DFT results

We ran LDA on Ti₃TaO₈ (P2/m) and found that its largest single-site spin moment (m_max) is 0.145 μB.
When MgMnOS (Cm) (+3.6% strain along the [100] axis, no transverse cell relaxation) is calculated with PBE, the largest single-site spin moment (m_max) is 4.147 μB, the strain energy is 6.902 meV/atom and the uniaxial stress (tension positive) is 4.464 GPa.
When TiReS₃Se (P3m1) ((0001) plane strained biaxially by -3%, remaining dimensions unchanged) is calculated with LDA, the largest single-site spin moment (m_max) is 0.002 μB.
We ran PBE on LiCoF₄ (P2₁/c) (FM state) and found that its largest single-site spin moment (m_max) is 3.115 μB. When LiCoF4 (P21/c) is measured, the ordered moment is 3.62 μB (for Co, at 2 K, by neutron diffraction, on a powder).
When Ca₂WVO₆ (P2₁/c) is calculated with r2SCAN, the largest single-site spin moment (m_max) is 2.370 μB.
When MnNiCl₄ (Cmmm) (+0.75% shear deformation between [001] and [010]) is calculated with PBE, the largest single-site spin moment (m_max) is 4.178 μB, the strain energy is 0.085 meV/atom and the τ is 0.172 GPa.
When FeO (P4₂/mmc) (in the unit cell of CuO) is calculated with PBE+U, the largest single-site spin moment (m_max) is 3.765 μB. Measurements on FeO (Fm-3m) find an ordered moment of 4.03 μB (for Fe, for the composition Fe₀.₉₉O, at 8 K, by neutron diffraction, on a powder).
When K3MgNi2F9 (P4/mmm) is calculated with r2SCAN, the largest single-site spin moment (m_max) is 1.780 μB.
When Ti₃VO₈ (P4̄m2) is calculated with PBE, the largest single-site spin moment (m_max) is 0.955 μB.
We ran HSE06 on VFeP₂S₆ (C2) ((001) plane strained biaxially by +2%, remaining dimensions unchanged) and found that its largest single-site spin moment (m_max) is 3.494 μB.
We ran PBE+U on CoCrF₅ (Cmcm) and found that its largest single-site spin moment (m_max) is 2.920 μB.
When K2OsCl4Br2 (Imm2) is calculated with HSE06, the largest single-site spin moment (m_max) is 1.618 μB.
We ran r2SCAN on Ni₂P₂S₃Se₃ (R3) and found that its largest single-site spin moment (m_max) is 1.369 μB.
When La₃FeSnO₈ (Cmcm) is calculated with PBE+U, the largest single-site spin moment (m_max) is 4.180 μB.
We ran HSEsol on VCuI₂F (P2/m) (in the unit cell of VCuBr₂F) and found that its largest single-site spin moment (m_max) is 2.630 μB.
We ran PBE+U on Li₂PdCrO₄ (C2/m) and found that its largest single-site spin moment (m_max) is 2.930 μB.